Simulation summary

MoReS4 (space group P-6m2, hexagonal), under 8 GPa | PBE+D3(BJ) | lattice constant a: 3.061 Å | lattice constant c: 11.36 Å | density: 7.392 g/cm³ | mean distance to the nearest neighbour: 2.379 Å | shortest distance from Re to its first shell of neighbours: 2.384 Å | longest distance from Re to its first shell of neighbours: 2.384 Å
In2Al2AsSb3 (space group Pmm2, orthorhombic) | r²SCAN (remark: doubtful) | electron effective mass: 0.07 electron masses
MnBiInTe4, sheet | GGA-PBE | lattice constant a: 4.278 Å | mean distance to the nearest neighbour: 2.941 Å | height between the outermost atoms: 10.71 Å
Y2GeSiO7 (space group Cm, monoclinic) | rSCAN | calculated smallest direct gap: 5.123 eV
GeHfO4 (space group P2_1/m, monoclinic) | GGA-PBEsol | volume: 17.7 Å³ per atom; vs experiment: GeHfO4 (I41/a): volume 10.34 Å³/atom (diffraction)
Ni3Pt (space group Pm-3m, cubic), lattice fixed to that of Ni3Fe | r²SCAN (remark: doubtful) | bulk modulus: 348 GPa
Sb2STe2 (space group R3m, rhombohedral), (0001) biaxial strain, ε = +1% | PET-MAD-S 1.6+D3(BJ) (machine-learned potential) | lowest optical phonon at the zone centre (negative if imaginary): 49.78 cm⁻¹
Ni2In3 (space group P-3m1, trigonal), (0001) biaxial strain, ε = +2% | GGA-PBE | volume: 18.8 Å³ per atom; vs experiment: unstrained Ni2In3 (P-3m1): volume 17.65 Å³/atom (diffraction)
Ta (space group Fm-3m) | GGA-PBE | density: 15.94 g/cm³ | mean distance to the nearest neighbour: 2.987 Å | lattice constant a: 4.224 Å | shortest distance from Ta to another atom: 2.987 Å; vs experiment: Ta (cubic, Im-3m): density 16.6 g/cm³
rhombohedral YOF (space group R-3m), started as C2/m | SevenNet-l3i5 (machine-learned potential) | volume: 13.6 Å³ per atom; vs experiment: volume 13.10 Å³/atom (diffraction)
In4Al2B2Sb3As5 (space group Amm2, orthorhombic), shear strain of +3.38% between the [100] and [010] directions | r²SCAN | mean distance to the nearest neighbour: 2.381 Å | shortest distance from Al to its first shell of neighbours: 2.449 Å | longest distance from Al to its first shell of neighbours: 2.619 Å
Re4Se5Te3 (space group P3m1, trigonal) | DFT-LDA | density of states within about 0.4 eV of the Fermi level: 0.824 states/eV per atom
HfTaVN3 (space group P3m1, trigonal), lattice fixed to that of HfTaNbN3 | GGA-PBEsol | density of states within about 0.2 eV of the Fermi level: 0.604 states/eV per atom
SnGe2SiO8 (space group P3m1, trigonal) | GGA-PBEsol | formation energy: -1.76 eV per atom
CuSe2 (space group Pa-3, cubic) | GGA-PBEsol | formation energy: -0.11 eV per atom; vs experiment: CuSe2 (phase not stated): formation enthalpy -41.2 kJ/mol (298 K)
YLuO3 (space group P3m1, trigonal), (0001) biaxial strain, ε = +1.5% | GGA-PBE | calculated smallest direct gap: 3.999 eV
VNbO4 (space group Cmmm), at 4 GPa | GGA-PBEsol | density of states within about 0.2 eV of the Fermi level: 0.555 states/eV per atom | spin polarisation near the Fermi level: 82.21 % | largest spin moment on one atom: 1.456 μB
CdSiO3 (space group C2/m), on the lattice of HgSiO3 | PBE+D3(BJ) (remark: doubtful) | hole mass (harmonic mean over directions): 2.240 m_e
Lu2CoAl8 (space group P4/mmm, tetragonal) | PET-OMat-S (machine-learned potential) (remark: without LO-TO splitting) | highest zone-center phonon: 373 cm⁻¹
Sr3CdIrO6 (space group R-3c), +0.8% biaxial strain in the (0001) plane | DFT-LDA | magnetic moment: 0.07 μB per atom
cubic K2SiF6 (space group Fm-3m), +2% biaxial strain in the (001) plane | GGA-PBE | mean electronic relative permittivity: 1.835 | long-wavelength refractive index (mean over directions): 1.355 | birefringence (extraordinary less ordinary index): -0.002; vs experiment: unstrained K2SiF6 (I1_1 type, Fm-3m): refractive index 1.3391 (at 589 nm)
K2IrF6 (space group P-3m1, trigonal) | r²SCAN | volume: 14.7 Å³ per atom; vs experiment: volume 15.00 Å³/atom (diffraction)
Mg4TeO7 (space group F-43m, cubic) | HSE06@PBE | calculated band gap: 2.45 eV
2H-SiC (space group P63mc), started as wurtzite | PET-MAD-S 1.6+D3(BJ) (machine-learned potential) | volume: 10.3 Å³ per atom; vs experiment: volume 10.34 Å³/atom (diffraction)